First-principles data

Formula, Symmetry, Case, Theory, Result, observed
Ti3In, "P4/mmm, no. 123", -, DFT (PBEsol), resistivity–mean free path product in the basal plane 8.104 10⁻¹⁶ Ω m²; ρ0λ along c 21.47 10⁻¹⁶ Ω m², -
NaInS2, "P3m1, no. 156", -, DFT (PBEsol), εs 12.1, -
MnS, "I-4m2, no. 119", -, DFT (PBEsol), volume per atom 19.2 Å³ per atom, MnS (F-43m): volume = 21.95 Å³/atom (diffraction)
Ag2HgGeSe2Te2, "Fmm2, no. 42", -1.5% uniaxial strain along [100], DFT (PBEsol), lowest zone-center optical phonon frequency (negative if imaginary) 14.20 cm⁻¹, -